DFT (PBEsol) predicts that a Sb substitutional on Se in BeCdSeTe (P3m1) (dopant: Sb, 25%) has a computed E_LUMO − E_HOMO of 0.000 eV.
Measurements on bulk GaAs0.5Sb0.5 (alloy, F-43m) find a band gap of 0.81 eV. DFT (PBE) predicts that the CuPt-type GaAs0.5Sb0.5 (11-20) surface (8.5 Å thin film) has a computed lowest direct bandgap of 0.846 eV.
DFT (PBEsol) gives the (010) surface of HfZrO4 (P21/m) (3.6 Å film) an electron affinity χ of 2.57 eV.
When PbZr0.5Ti0.5O3 (tetragonal perovskite, mainly c-axis oriented, slight rhombohedral content, P4mm) is measured, the static permittivity is 250 (film, along c, 300 K, LCR meter). DFT (PBE) gives ordered PbZr0.5Ti0.5O3 (P4mm) an εs of 78.8.
DFT (PBE) gives ordered Ge0.375Sn0.625 (Cm) a ΔEf of 0.04 eV/atom.
DFT (PBEsol) gives the (001) surface of rock-salt NbC (Fm-3m) (11.2 Å film) a density of states N(E) averaged over approximately EF ± 0.2 eV of 0.360 states/eV per atom.
DFT (PBE) predicts that the RuIr (10-11) surface (R-3m) (7.0 Å thin film) has a density of states N(E) averaged over approximately EF ± 0.2 eV of 1.120 states/eV per atom.
DFT-LDA gives a Zn substitutional on Ni in NiSi (Pmmn) (+0.75% equibiaxial strain parallel to (001), Zn doping level 25%) a density of states N(E) averaged over approximately EF ± 0.4 eV of 0.380 states/eV per atom.
DFT (PBE) gives the ordered CdS0.6Se0.4 (11-20) surface (R3m) (4.3 Å thin film) a valence band maximum below the vacuum level of 5.91 eV.
Experiment gives CaRuO3 (Pnma) a volume of 11.29 Å³/atom (diffraction). MACE-MPA-0 (machine-learned potential) gives cubic CaRuO3 (Pm-3m) an atomic volume of 12.2 Å³/atom.
vdW-DF predicts that a neutral native Mg interstitial in alpha-Mg (36-atom simulation cell) has a density of states N(E) averaged over approximately EF ± 0.4 eV of 0.373 states/eV per atom.
r2SCAN meta-GGA gives ordered PbS0.5Se0.5 (Cm) a ΔEf of -0.62 eV/atom.
DFT (PBE) gives Cd3In (R-3m) an atomic volume of 24.1 Å³/atom.
DFT (PBE) predicts that a neutral S vacancy (site 4 of 7) in NbW3S7Se (P3m1) (36-atom simulation cell) has a density of states N(E) averaged over approximately EF ± 0.4 eV of 0.187 states/eV per atom.
r2SCAN meta-GGA predicts that the CuBiOTe (100) surface (P4/nmm) (6.0 Å thin film) (remark: doubtful: it includes the strain energy of another functional's geometry) has a surface formation energy of 0.47 J/m².
DFT (PBE) predicts that ordered Ga0.5Al0.5P (P-4m2) has an a-axis lattice constant of 3.895 Å and a length of lattice vector c of 5.500 Å.
Measurements on MoSSe (P3m1) find an optical gap of 1.68 eV (film, 1 layer, photoluminescence). r2SCAN+rVV10 predicts that a nanosheet of MoSSe (P6_3mc) (3 monolayers) has a computed bandgap energy of 0.36 eV.
DFT (PBEsol) predicts that a sheet of Bi2OS2 has an a-axis lattice constant of 3.915 Å and a thickness between the outermost atoms of 11.12 Å.
DFT (PBEsol) predicts that the ordered Ga0.5Al0.5Sb (11-20) surface (R3m) (4.3 Å thin film) has an electron affinity χ of 3.84 eV.
HSE06@PBE predicts that a (110) thin film of Si2N2O (about 14 Å thick, with arsenic in place of the outermost nitrogen) has a computed lowest direct bandgap of 2.268 eV.
revPBE+D3 predicts that a neutral Si vacancy in SiO2 (P6_322) (O-rich case, periodic cell with 36 atoms) (remark: doubtful: it includes the strain energy of another functional's geometry) has an energy of formation of 7.54 eV.
DFT (PBEsol) predicts that Al2B3As5 (R3m) has a computed bandgap energy of 0.18 eV.
DFT (PBEsol) gives the ordered Si0.5Sn0.5 (001) surface (Pmma) (18.1 Å thick hydrogen-passivated film) a distance between the slab's top and bottom atomic planes, not counting H of 16.26 Å and a shortest distance between non-H atoms of 2.433 Å.
r2SCAN+rVV10 gives MoW3Te8 (Pm) a density of states N(E) averaged over approximately EF ± 0.4 eV of 0.274 states/eV per atom.